MACE-MPA-0 (machine-learned potential) run on PtFe15 (space group Pm-3m) finished: mean atomic volume = 12.2 Å^3/atom
AFQMC run on SrS (space group Pm-3m) finished: mean atomic volume = 23.8 Å^3/atom [expt.: SrS (Fm-3m): volume 27.26 Å³/atom (diffraction)]
DFT (r2SCAN) run on Zr2Ti2BiSb (space group I4mm) finished: C33 = 187.5 GPa, C44 = 20.59 GPa, Poisson's ratio (Voigt–Reuss–Hill average) = 0.351, isotropic aggregate VP = 4.586 km/s, S-wave velocity of the polycrystalline material = 2.196 km/s, Debye characteristic temperature from elastic data = 265.8 K
r2SCAN+rVV10 run on MgCoNi3O8 (space group R-3m), +3% biaxial strain in the (11-20) plane finished: calculated E_gap = 0.00 eV